DFT results

Al2Cu4Ag (No. 139), (100) surface plane, 7.5 Å film
functional: vdW-DF2
work function Φ: 4.10 eV

HfCu3Cs2F12 (No. 166)
functional: r²SCAN
remark: not the ground state
lattice parameter a: 7.125 angstrom
unit-cell edge length c: 20.53 angstrom
lab value: a = 7.163, c = 20.49 Å (295 K)

TiS2 (P63mc), sheet, 2 layers
functional: r2SCAN+D3(BJ)
cleaving energy: 0.42 J/m^2

Ni8V (No. 139)
functional: MACE-MPA-0 (machine-learned potential)
E_f: -0.12 eV/atom